First-principles data

At the LDA level, a neutral vacancy on the B sublattice (V$_{\mathrm{B}}$) (site 2 of 2) in B8 Sc3 Y1 in No. 191 (calculated in a cell of 24 atoms) shows a density of states within about 0.4 eV of the Fermi energy of 0.343 states/eV per atom.
At the Stillinger-Weber (force field) level, coloradoite (mercuric telluride) shows a bulk modulus B of 42 GPa. When it is measured, the bulk modulus is 42.3 GPa.
According to r²SCAN+D3(BJ), Bi replacing Sn (Bi$_{\mathrm{Sn}}$) in Se4 Sn1 Zr1 in No. 164 (1 of 4 replaced) has a substitution energy E$_{sub}$ of 1.1 eV.
At the PBEsol level, Ga3 In1 P1 Sb3 in No. 6 shows a ρ of 5.385 g/cc, an average distance from each atom to its closest neighbor of 2.537 Å, an a-axis lattice constant of 7.416 Å, a b of 4.265 Å, a c-axis lattice parameter of 7.447 Å and a β (conventional cell) of 109.5 degrees.
According to PBE, Nb replacing W (Nb$_{\mathrm{W}}$) in ordered W$_{0.5}$Mo$_{0.5}$O$_{3}$ in No. 99 (1 of 4 replaced) has a theoretical maximum gap around the Fermi energy of 0.506 eV and a theoretical highest occupied to lowest unoccupied eigenvalue gap of 0.000 eV.
According to LDA, the Al2 Co1 Cu1(1 1 0) surface in No. 67 (8.5-Å-thick slab) has a vacuum work function of 4.9 eV.
At the LDA level, a neutral vacancy on the O sublattice (V$_{\mathrm{O}}$) (site 6 of 8) in Ge1 O16 Si3 Sn4 in No. 44 (vs. pure elements, 24 atoms/cell) (remark: doubtful: it includes the strain energy of another functional's geometry) shows a formation energy E$_{f}$ of 4.7 eV.
At the PBE level, neutral antisite Si on the Nb sublattice (Si$_{\mathrm{Nb}}$) in Nb1 Si4 Y1 in No. 38 (calculated in a cell of 30 atoms) shows an average outward displacement of the defect's nearest neighbors of -0.020 Å and a maximum host-atom displacement of 0.218 Å.